Formula; Symmetry; System; Theory; Remark; Result; experiment
Pr2Ti2O3Se2; I4/mmm; u: 5.7, double counting: following, kelvin: 600; PBEsol+DMFT at 600 K with U = 5.7 eV; 4f levels left out; relative DMFT spectral weight of the magnetic ions at the poorer gap edge (taken as 0 for no gap or a gap set by a wide band) 0.0 %; -
thallium(I) nitrate; Pmmn; -; DFT (r2SCAN); -; "density 5.82 g/cc; energy above the convex hull of competing phases 9 meV per atom; cohesive energy E_c 3.66 eV atom⁻¹"; TlNO3 (Pnma): density = 5.55 g/cm³ (288 to 298 K)
LiSc2BCl2; P-3m1; -; hybrid DFT (HSE06); -; calculated bandgap 0.57 eV; -
Cs3Ag3P2; R-3m; -; hybrid DFT (HSE06); -; atomic volume 32.6 Å3/atom; -
Sr2FeF6; Cmce; -; DFT-PBE; -; "density 4.01 g/cc; energy above the convex hull of competing phases 36 meV per atom; cohesive energy E_c 4.91 eV atom⁻¹"; -
PdB2S4; I4/m; -; r2SCAN+rVV10; -; "density 3.76 g/cc; energy above the convex hull of competing phases -4 meV per atom; cohesive energy E_c 4.67 eV atom⁻¹"; -
GdHg7; Fm-3m; -; DFT (r2SCAN); -; "density 12.83 g/cc; energy above the convex hull of competing phases 54 meV per atom; cohesive energy E_c 1.06 eV atom⁻¹; total DOS at the Fermi energy 0.52 per eV per atom"; -
Li2NbSe2Br; P-6m2; -; HSE06+D3; -; atomic volume 17.0 Å3/atom; -
Fe3Cr2Si3O12 garnet; -; -; r2SCAN+U; -; E_f -2.43 eV atom⁻¹; -
ordered Rb0.4Na0.6N3; P-1; -; DFT-PBEsol; -; density 2.17 g/cc; -
Cs2EuI4; I4/mmm; -; DFT (r2SCAN); -; "density 3.97 g/cc; energy above the convex hull of competing phases 23 meV per atom; cohesive energy E_c 3.04 eV atom⁻¹"; -
HSi2O3Br; R3; -; rev-vdW-DF2; -; "density 2.33 g/cc; energy above the convex hull of competing phases 39 meV per atom"; -
CuMn2F6; P21/c; -; DFT (r2SCAN); -; E_f -2.54 eV atom⁻¹; -
PaCoSbAs; P4/nmm; -; DFT-PBE; -; total magnetic moment per atom 0.00 μ_B/atom; -
ScBr3; R-3; -; r2SCAN+D4; -; total magnetic moment per atom 0.00 μ_B/atom; -
TeSe2; P2/m; -; r2SCAN+D4; -; total magnetic moment per atom 0.00 μ_B/atom; -
Cs2TaO2N; Cmcm; -; HSEsol; -; "calculated minimum direct energy gap 3.71 eV; density 6.62 g/cc; energy above the convex hull of competing phases 66 meV per atom"; -
LuYCl6; Amm2; -; r2SCAN0; -; atomic volume 24.5 Å3/atom; -
Mg2NbN3; C2/c; -; DFT-PBE; -; E_f -0.97 eV atom⁻¹; -
K2NiF4; I4/mmm; -; r2SCAN+U; -; E_f -2.77 eV atom⁻¹; -
trirutile Ta2VO6; -; -; DFT-PBE; -; atomic volume 11.7 Å3/atom; volume = 11.05 Å³/atom (diffraction)
ThCr2Si2-type BaRu2As2; -; -; r2SCAN+rVV10; -; atomic volume 21.1 Å3/atom; -
PrIr4B4; P42/n; -; DFT-PBE; -; "density 13.35 g/cc; energy above the convex hull of competing phases -58 meV per atom; total DOS at the Fermi energy 0.29 per eV per atom"; -
K3Sc2GaO6; C2/m; -; DD-r2SCANH with spin-orbit coupling; -; calculated bandgap 6.93 eV; -
spinel Y2CdS4; -; -; r2SCAN+D4; -; total magnetic moment per atom 0.00 μ_B/atom; -
MnPtO4; P2/m; -; DFT (r2SCAN); -; total magnetic moment per atom 0.00 μ_B/atom; -
Mg5Co2O7; C2/m; -; r2SCAN+U; -; "largest local moment 2.59 μB; magnetic polarization J 0.00 T; energy by which FM order is favored over the best competing order -48 meV per magnetic atom"; -
LiSrH3; P-3m1; -; DFT (r2SCAN); -; "density 2.96 g/cc; energy above the convex hull of competing phases 7 meV per atom; cohesive energy E_c 2.68 eV atom⁻¹"; LiSrH3 (perovskite, Pm-3m): density = 2.877 g/cm³ (X-ray powder diffraction)
potassium nickel trichloride; P63/mmc; -; r2SCAN+U; -; "density 2.81 g/cc; energy above the convex hull of competing phases -10 meV per atom"; -
PbCdCl4; I41/amd; -; r2SCAN+rVV10; -; total magnetic moment per atom 0.00 μ_B/atom; -
Na3Ni2OsO6; C2/m; -; DFT (r2SCAN); the magnetic order is undecided; "largest local moment 1.58 μB; magnetic polarization J 0.00 T; energy by which FM order is favored over the best competing order -45 meV per magnetic atom"; -
SmZn4; I4/mmm; -; DFT-PBE; -; "modulus of rigidity 25.7 GPa; elastic modulus 69 GPa"; -